We ran DFT (LDA) on VTa$_{3}$Ti$_{4}$C$_{8}$ (C2/m, #12) ([001] axis strained uniaxially by -1.2%) (remark: doubtful: the average over energy may be far from the value at the Fermi level itself, and can even change the other way) and found that its density of states N(E) averaged over approximately E$_{F}$ ± 0.4 eV is 0.341 states/eV per atom.
When ScTaInC (P-3m1) (P3m1 order with 0% unlike pairs) is calculated with LAK, the density of states N(E) averaged over approximately E$_{F}$ ± 0.4 eV is 0.353 states/eV per atom.
We ran rVV10 on Sn$_{3}$TiSe$_{8}$ (Cmmm, #65) (external pressure of 1 GPa) (remark: doubtful: the cells may differ in a second way, such as a distortion that only some of them made, so their differences needn't come from the stated change) and found that its density of states N(E) averaged over approximately E$_{F}$ ± 0.4 eV is 0.466 states/eV per atom.
We ran optB88-vdW on spinel nickel cobalt sulfide ([110] axis strained uniaxially by +1.6%) and found that its density of states N(E) averaged over approximately E$_{F}$ ± 0.4 eV is 0.532 states/eV per atom.
When Ga$_{5}$VTi (Pmc2$_{1}$, #26) (biaxial ε$_{∥}$ = -1%, (010) plane) is calculated with PW91, the density of states N(E) averaged over approximately E$_{F}$ ± 0.4 eV is 0.493 states/eV per atom.
We ran DFT (PBEsol) on FeLiSbO$_{4}$ (Pnma, #62) (remark: not the ground state) and found that its density of states N(E) averaged over approximately E$_{F}$ ± 0.4 eV is 0.360 states/eV per atom, its spin polarisation near the Fermi level is -74.04 % and its maximum local spin moment is 3.715 Bohr magnetons.
When L10 iron palladium (AFM, alternating (001) planes) is calculated with DFT (PBEsol), the density of states N(E) averaged over approximately E$_{F}$ ± 0.4 eV is 1.011 states/eV per atom, the maximum local spin moment is 2.874 Bohr magnetons and the ΔE relative to the FM-initialized calculation is 64.74 meV per Fe atom. In the lab, FePd (P4/mmm) shows an ordered moment of 3.01 μB (for Fe, extrapolated from room temperature to 0 K, by neutron diffraction).
When ReW$_{3}$O$_{12}$ (Im-3m, #229) is calculated with DFT (PBE) (remark: doubtful), the density of states N(E) averaged over approximately E$_{F}$ ± 0.4 eV is 0.131 states/eV per atom.
When Chevrel-phase Mo$_{6}$NaSe$_{8}$ is calculated with r2SCAN+rVV10, the density of states N(E) averaged over approximately E$_{F}$ ± 0.4 eV is 0.488 states/eV per atom.
We ran DFT (PBE) on ordered Ta$_{0.25}$Nb$_{0.75}$N (Pmm2, #25) and found that its density of states N(E) averaged over approximately E$_{F}$ ± 0.4 eV is 0.509 states/eV per atom.
We ran DFT (PBEsol) on Zr6GaAl5 (C2/m) (on the lattice of Ti6GaAl5) and found that its density of states N(E) averaged over approximately E$_{F}$ ± 0.4 eV is 0.646 states/eV per atom.
We ran DFT (LDA) on Au8TeS3Se4 (P3m1) (remark: doubtful) and found that its density of states N(E) averaged over approximately E$_{F}$ ± 0.4 eV is 0.324 states/eV per atom.
When Hf3SnSe8 (P-3m1) (+1.6% biaxial strain in the (0001) plane) is calculated with DFT (LDA), the density of states N(E) averaged over approximately E$_{F}$ ± 0.4 eV is 0.217 states/eV per atom.
When CoNb$_{4}$Si (P4/mcc, #124) is calculated with DFT (PBE), the density of states N(E) averaged over approximately E$_{F}$ ± 0.4 eV is 0.937 states/eV per atom.
We ran DFT (PBEsol) on Ni$_{3}$CoSi$_{8}$ (C2/m, #12) (biaxial ε$_{∥}$ = -2%, (100) plane) and found that its density of states N(E) averaged over approximately E$_{F}$ ± 0.4 eV is 0.191 states/eV per atom, its strain energy per atom is 11.52 meV per atom and its mean in-plane normal stress in the tension-positive convention is -7.315 GPa.
When PtTiSi$_{2}$ (Pm, #6) is calculated with DFT (PBEsol), the density of states N(E) averaged over approximately E$_{F}$ ± 0.4 eV is 0.601 states/eV per atom.
When Al$_{5}$V (R-3c, #167) (biaxial ε$_{∥}$ = -1%, (0001) plane) is calculated with DFT (PBE), the density of states N(E) averaged over approximately E$_{F}$ ± 0.4 eV is 0.396 states/eV per atom, the strain energy per atom is 2.047 meV per atom and the mean in-plane normal stress in the tension-positive convention is -2.219 GPa.
When GaCuSi (F-43m, #216) is calculated with DFT (PBE) (remark: doubtful), the density of states N(E) averaged over approximately E$_{F}$ ± 0.4 eV is 0.276 states/eV per atom.
When Mo3ReS5Se3 (P3m1) (+1% uniaxial strain along [1-100]) is calculated with PBE+D3(BJ), the density of states N(E) averaged over approximately E$_{F}$ ± 0.4 eV is 0.245 states/eV per atom, the spin polarisation near the Fermi level is 19.19 %, the maximum local spin moment is 0.348 Bohr magnetons, the strain energy per atom is 0.802 meV per atom and the uniaxial tensile stress (negative in compression) is 1.394 GPa.
We ran DFT (LDA) on Nb$_{3}$CO$_{2}$ (P-3m1, #164) and found that its density of states N(E) averaged over approximately E$_{F}$ ± 0.4 eV is 0.448 states/eV per atom.
When Ni$_{3}$VSi$_{8}$ (Cmmm, #65) is calculated with DFT (r2SCAN), the density of states N(E) averaged over approximately E$_{F}$ ± 0.4 eV is 0.367 states/eV per atom.
We ran DFT (LDA) on Al$_{3}$Zr$_{4}$C$_{6}$ (P6$_{3}$/mmc, #194) ([0001] axis strained uniaxially by +1.5%) and found that its density of states N(E) averaged over approximately E$_{F}$ ± 0.4 eV is 0.099 states/eV per atom.
When Ti$_{2}$NbTa$_{3}$C$_{6}$ (C2, #5) (external pressure of 20 GPa) is calculated with optB88-vdW, the density of states N(E) averaged over approximately E$_{F}$ ± 0.4 eV is 0.299 states/eV per atom.
When Ta5HfC3Si3 (Cm) is calculated with DFT (PBE), the density of states N(E) averaged over approximately E$_{F}$ ± 0.4 eV is 0.396 states/eV per atom.
When AlB7P8 (Imm2) (at 1 GPa) is calculated with GFN1-xTB (tight binding), the density of states N(E) averaged over approximately E$_{F}$ ± 0.4 eV is 0.107 states/eV per atom.
We ran DFT (PBEsol) on WAsBr (P-6m2, #187) and found that its density of states N(E) averaged over approximately E$_{F}$ ± 0.4 eV is 0.521 states/eV per atom.
When TaSi$_{5}$C$_{6}$ (P3m1, #156) is calculated with DFT (LDA), the density of states N(E) averaged over approximately E$_{F}$ ± 0.4 eV is 0.188 states/eV per atom.
We ran DFT (r2SCAN) on ordered Hf$_{0.25}$Ti$_{0.75}$Si (Pm, #6) and found that its density of states N(E) averaged over approximately E$_{F}$ ± 0.4 eV is 0.350 states/eV per atom.
When Ba2LaFe3O9 (P-3m1) (at 2.5 GPa) is calculated with DFT (LDA), the density of states N(E) averaged over approximately E$_{F}$ ± 0.4 eV is 0.340 states/eV per atom, the spin polarisation near the Fermi level is -48.87 % and the maximum local spin moment is 2.562 Bohr magnetons.
When V$_{3}$HfO$_{8}$ (P2/m, #10) is calculated with DFT (PBE), the density of states N(E) averaged over approximately E$_{F}$ ± 0.4 eV is 0.523 states/eV per atom and the spin polarisation near the Fermi level is 98.21 %.
When In$_{2}$Pt$_{10}$CS (Pmmm, #47) is calculated with DFT (PBEsol), the density of states N(E) averaged over approximately E$_{F}$ ± 0.4 eV is 0.399 states/eV per atom.
When TaSn3Se8 (P2/m) is calculated with PBE+D3(BJ), the density of states N(E) averaged over approximately E$_{F}$ ± 0.4 eV is 0.241 states/eV per atom.